Crystal & Space group & Case & Method & Remark & Result & lab value \\
\hline
NbMo$_{7}$ & Cmmm, #65 & - & DFT (r2SCAN) & - & density ρ 9.989 g/cm^3; average nearest-neighbour interatomic distance 2.736 Å; unit-cell edge length a 6.331 Å; cell length b 8.973 Å; length of lattice vector c 4.475 Å; average distance from the Nb site to its 8 nearest neighbors 2.747 Å & - \\
SnGe7 & I-42m & - & GFN1-xTB (tight binding) & - & mean density of states in a window of roughly ±0.2 eV centred on E$_{F}$ 0.024 states/eV per atom & - \\
antiperovskite Ca3PbO & Pm-3m & - & DFT (r2SCAN) & - & unit-cell edge length a 4.837 Å; density ρ 5.040 g/cm^3; average nearest-neighbour interatomic distance 2.619 Å; average distance d$_{avg}$ from Pb to the 12 nearest atoms 3.420 Å & a = 4.85 Å (single crystal, 295 K, single-crystal X-ray diffraction) \\
Nb$_{5}$Ir & Cmmm, #65 & - & optB88-vdW & - & mean density of states in a window of roughly ±0.2 eV centred on E$_{F}$ 0.623 states/eV per atom & - \\
Ag2ZnSiS2TeSe & Cm & - & hybrid DFT (HSE06) & - & cell volume per atom 24 Å³ per atom & - \\
NiSn$_{4}$ & I4/mmm, #139 & -1.2% biaxial strain in the (001) plane & hybrid DFT (HSE06) & - & calculated band gap E$_{g}$ 0.0 eV & - \\
Ga$_{2}$Te$_{2}$Se & I4$_{1}$md, #109 & - & hybrid DFT (HSE06) & - & maximum zone-centre vibrational frequency of the computational cell 279.2 cm-1 & - \\
H2CdO2 & Cm & +3% biaxial strain in the (001) plane, other dimensions held & SevenNet-l3i5 (machine-learned potential) & - & strain-induced change in total energy 6.435 meV/atom; mean biaxial stress (tension positive) 2.979 GPa & - \\
Sr$_{4}$PBiO & I4mm, #107 & - & DFT (PBEsol) & without LO-TO splitting & ω$_{max}$(Γ) 317 cm-1 & - \\
Mn$_{3}$GaN & P4/mmm, #123 & - & DFT (r2SCAN) & not the ground state & ΔH$_{f}$ -0.4 eV atom⁻¹ & - \\
Sc$_{3}$AlN$_{4}$ & I4/mmm, #139 & - & hybrid DFT (HSE06) & - & cell volume per atom 11 Å³ per atom & - \\
MgRhZn & Amm2, #38 & +3% biaxial strain in the (100) plane, other dimensions held & PET-OMAD-S (machine-learned potential) & without LO-TO splitting & ω$_{max}$(Γ) 311 cm-1 & - \\
TiPdAu & I4mm, #107 & - & HSEsol & - & cell volume per atom 15 Å³ per atom & - \\
Cs$_{3}$Br$_{2}$I & P$\bar{3}$m1, #164 & - & DFT (PBEsol) & - & average electron effective mass 0.35 m₀ & - \\
BGaAl$_{3}$As$_{5}$ & Imm2, #44 & - & DFT (PBEsol) & - & ΔH$_{f}$ -0.2 eV atom⁻¹ & - \\
CaZrV$_{2}$O$_{8}$ & I$\bar{4}$m2, #119 & - & DFT (r2SCAN) & - & lowest ω$_{opt}$(Γ) (< 0 if imaginary) 87.99 cm-1; average lattice thermal conductivity at 300 K 5.940 W m-1 K-1; c-axis lattice thermal conductivity at 300 K 7.233 W m-1 K-1; average lattice thermal conductivity of the isotopically pure crystal at 300 K 5.960 W m-1 K-1 & - \\
Heusler HfCo$_{2}$Ga & - & -3% uniaxial strain along [111] & hybrid DFT (HSE06) & doubtful & lowest ω$_{opt}$(Γ) (< 0 if imaginary) 163.0 cm-1 & - \\
CaIrGe$_{3}$ & I4mm, #107 & - & PET-OMat-S (machine-learned potential) & without LO-TO splitting & ω$_{max}$(Γ) 241 cm-1 & - \\
SiSe$_{2}$ & I$\bar{4}$2d, #122 & +3.6% biaxial strain in the (001) plane & WC & - & strain-induced change in total energy 3.162 meV/atom; mean biaxial stress (tension positive) 0.658 GPa & - \\
ZnHgWO$_{4}$ & Cc, #9 & - & mTASK & - & average electron effective mass 0.77 m₀ & - \\
NbRh2 & Fd-3m & - & hybrid DFT (HSE06) & without LO-TO splitting & ω$_{max}$(Γ) 347 cm-1 & - \\
Mg2Pd2Al & C2/m & - & DFT (PBEsol) & - & cell volume per atom 17 Å³ per atom & - \\
CuHg$_{2}$GaTe$_{2}$S$_{2}$ & P1, #1 & - & GAM & - & mixing enthalpy with respect to I$\bar{4}$ CuHg$_{2}$GaTe$_{4}$ and I$\bar{4}$ CuHg$_{2}$GaS$_{4}$ 23.91 meV/atom & - \\
TaSiAs & P4/nmm, #129 & - & DFT-LDA & - & cell volume per atom 16 Å³ per atom & volume = 16.03 Å³/atom (diffraction) \\